Simulation summary

When trigonal Pb₂CdS₂Se [P3m1] is calculated with PBEsol, the wavenumber of the lowest-lying optical phonon at the Brillouin zone centre (negative if imaginary) is 48.91 cm⁻¹, the orientation-averaged phonon thermal conductivity at 300 K is 1.138 W/mK, the lattice thermal conductivity κ⊥ (normal to c) at 300 K is 1.124 W/mK, the c-axis lattice thermal conductivity at 300 K is 1.165 W/mK and the κl,avg (300 K, no isotope scattering) is 1.139 W/mK. We ran LDA on monoclinic Mo₃S₂SeTe₃ [Cm] (at a pressure of 6 GPa) and found that its calculated electronic band gap is 0.37 eV. When orthorhombic MoAl [Cmmm] (cell parameters taken from NbAl) is calculated with LDA, the density of states N(E) averaged over approximately EF ± 0.2 eV is 0.808 states/eV per atom and the ⟨vF⟩ is 5.742 10⁵ m/s. When Sb2O5 [C2/c] is calculated with HSE06, the cell volume per atom is 11.5 Å3/atom. As measured, Sb2O5 (C2/c) has a volume of 11.37 Å³/atom (diffraction). When InSn [Pmmn] is calculated with SG4, the density of states N(E) averaged over approximately EF ± 0.2 eV is 0.465 states/eV per atom. We ran HISS on Pb2SeTe [R3m] and found that its calculated direct band gap is 1.785 eV. In experiments on PbSe0.5Te0.5 (alloy, Fm-3m), the band gap is 0.3 eV (300 K, optical gap). When delta′-niobium nitride (+1.5% strain along [11̄00], no Poisson relaxation) is calculated with r2SCAN, the wavenumber of the lowest-lying optical phonon at the Brillouin zone centre (negative if imaginary) is 164.3 cm⁻¹. When monoclinic Ga₄AlAs₃N₂ [C2] is calculated with PBEsol (remark: doubtful), the average ε∞ is 11.68 and the directionally averaged long-wavelength refractive index is 3.418. When rhombohedral ordered GaTe₀.₅Se₀.₂₅S₀.₂₅ [R3m] is calculated with r2SCAN+D3(BJ), the conduction-band effective mass is 0.18 m_0. When Ag4Ge2Te5S [Cm] is calculated with MACE-MPA-0 (machine-learned potential), the K0 is 35 GPa. When hexagonal cadmium telluride is calculated with HSE06, the calculated direct band gap is 1.540 eV. Experimentally, CdTe (wurtzite, P63mc) has a band gap of 1.53 eV (nanostructure, micro-photoluminescence). We ran MACE-MPA-0 (machine-learned potential) on rhombohedral Ba₂PdCu [R3m] and found that its cell volume per atom is 38.8 Å3/atom. When spinel silicon nitride (+3% equibiaxial strain in (111)) is calculated with PBEsol, the total energy per atom referenced to zero strain is 35.42 meV per atom and the avg. in-plane stress (+ = tension) is 21.48 GPa. We ran HSE06+BSE on rhombohedral ordered ZnGa₁.₅Al₀.₅O₄ [R3̄m] (-3% equibiaxial strain in (0001)) and found that its index of refraction at 589 nm (excitons included) is 1.897. We ran HSE12 on orthorhombic In₂Al₂N₃As [Cmm2] (at a pressure of 3 GPa) and found that its calculated direct band gap is 0.256 eV. When tetragonal ordered Na₀.₅Li₁.₅Se [P4̄m2] is calculated with PBEsol, the ε(0) is 8.7.